Formula; Space group; Case; Functional; Remark; Result; experiment
SnS2; R-3m; +1.5% uniaxial strain along [1-100]; r²SCAN+D3(BJ); -; theoretical band-gap energy 1.58 eV; unstrained SnS2 (2H polytype, hexagonal layered, P-3m1): band gap 2.25 eV (single crystal, 300 K, FTIR optical absorption)
wolframite NbInO4; -; -; mBJ; -; theoretical band-gap energy 4.24 eV; -
ordered CsYMg0.5Zn0.5Se3; Amm2, #38; -; DFT-r2SCAN; -; "lattice parameter a 11.09 Å; b 4.205 Å; lattice parameter c 16.07 Å; calculated density 4.464 g/cm3; ⟨dNN⟩ 2.754 Å"; -
ordered Hf0.25Zr0.75TaN; I4mm, #107; -; DFT-HSE06; -; atomic volume 14.3 Å^3/atom; -
ordered Ba0.5Sr0.5SnS2; P2/m, #10; -; DFT-PBEsol; -; min. optical phonon freq. at Γ (imag. as negative) -47.25 cm-1; -
Al3InNP3; Cm; -; PBE0; -; atomic volume 18.8 Å^3/atom; -
MnSr2SeO6; I4/m, #87; with the lattice vectors of Sr2MnTeO6; DFT-PBEsol; -; min. optical phonon freq. at Γ (imag. as negative) -402.8 cm-1; -
AlZnMgSr; F-43m, #216; under an applied pressure of 1.5 GPa; MACE-MPA-0 (machine-learned potential); -; atomic volume 22.7 Å^3/atom; -
InIrLi2; F-43m, #216; -; DFT-HSE06; -; atomic volume 15.3 Å^3/atom; InIrLi2 (Fm-3m): volume 17.01 Å³/atom (diffraction)
TlTa2; I4/mmm, #139; -; HISS; -; "N(E) within ~0.2 eV of EF 0.483 states/eV per atom; Fermi velocity averaged over the Fermi surface 5.707 10⁵ m/s"; -
BaAuSi3; I4mm; -; r²SCAN+SOC; -; heat of formation -0.40 eV/atom; -
Ru6WNbSi4; I4/mmm, #139; -; DFT-HSE06; without LO-TO splitting; highest-frequency Γ mode without LO–TO splitting 436 cm-1; -
RbCaSbI6; P312; -; DFT-HSE06; -; "lattice parameter a 7.964 Å; lattice parameter c 8.153 Å; calculated density 3.740 g/cm3; ⟨dNN⟩ 3.121 Å; minimum distance from Rb to its nearest neighbors 3.735 Å; largest Rb–ligand distance in the first coordination shell 3.735 Å"; -
Zr2Co; I4/mmm; -; PET-OMat-S (machine-learned potential); -; B0 110 GPa; Zr2Co (tetragonal CuAl2-type, I4/mcm): bulk modulus 100 GPa (303 K, high-pressure synchrotron XRD)
Ge3Si4C7; R3m; -; vdW-DF3-opt2; -; heat of formation 0.02 eV/atom; -
ordered Cd0.5Zn0.5Te; Pmc21, #26; +4.5% [100]/[001] shear strain; PBE0; -; theoretical band-gap energy 2.41 eV; -
ordered Hf0.5Zr0.25Ti0.25O2; Imm2, #44; -; DD-RSH-CAM; -; theoretical band-gap energy 5.35 eV; -
ordered Ga0.8Al0.2P0.4As0.6; R3m, #160; +1.5% (0001) biaxial strain; DFT-PBEsol; -; min. optical phonon freq. at Γ (imag. as negative) 45.46 cm-1; -
Al2TeSe4; I4/m, #87; [110] axis strained uniaxially by -1%; SOGGA; -; static dielectric constant ε0 17.5; -
TiYGe; P4/nmm, #129; -; PET-OMAD-S (machine-learned potential); without LO-TO splitting; highest-frequency Γ mode without LO–TO splitting 260 cm-1; -
Cr3Si-type V3As; -; -; HISS; without LO-TO splitting; highest-frequency Γ mode without LO–TO splitting 314 cm-1; -
M-YTaO4; C2/c; -; r²SCAN+D3(BJ)-ATM; -; theoretical band-gap energy 4.66 eV; optical gap 5.0 eV (single crystal, absorption edge from Tauc plots of polarized transmittance)
CuBSSe; Cc; -; DFT-HSE06; -; CBM effective mass 0.39 m₀; -
Al5ZrTaTi; P4/mmm, #123; -; PET-OMat-S (machine-learned potential); -; B0 113 GPa; -
SnZnPAs; R3m, #160; -; AM05; -; heat of formation -0.14 eV/atom; -
LaScRh; P4/nmm; -; DFT-r2SCAN; -; "N(E) within ~0.2 eV of EF 1.116 states/eV per atom; isotropically averaged Drude plasma energy 4.056 eV; intraband plasma energy for polarisation parallel to the basal plane 3.624 eV; unscreened plasma frequency along c 4.806 eV; orientationally averaged ρλ figure of merit 11.14 10⁻¹⁶ Ω m²; basal-plane ρλ 12.69 10⁻¹⁶ Ω m²"; -
Sn3PdAu4; Pmm2, #25; -; DFT-r2SCAN; -; atomic volume 21.7 Å^3/atom; -
Ga3Ru4Mn; R-3m, #166; -; DFT-PBEsol; not the ground state; B0 237 GPa; -
RbK2LaCl6; R3; +3% uniaxial strain along [0001]; DFT-r2SCAN; -; static dielectric constant ε0 5.1; -
Ti4C3Si; Pmm2, #25; -; DFT-r2SCAN; -; heat of formation -0.37 eV/atom; -
CsRbLi2Te2; P4mm; -; PBE0; -; theoretical band-gap energy 3.63 eV; -
BaSi2; P63/mmc, #194; -; DFT (LDA); -; atomic volume 24.0 Å^3/atom; BaSi2 (P-3m1): volume 25.20 Å³/atom (diffraction)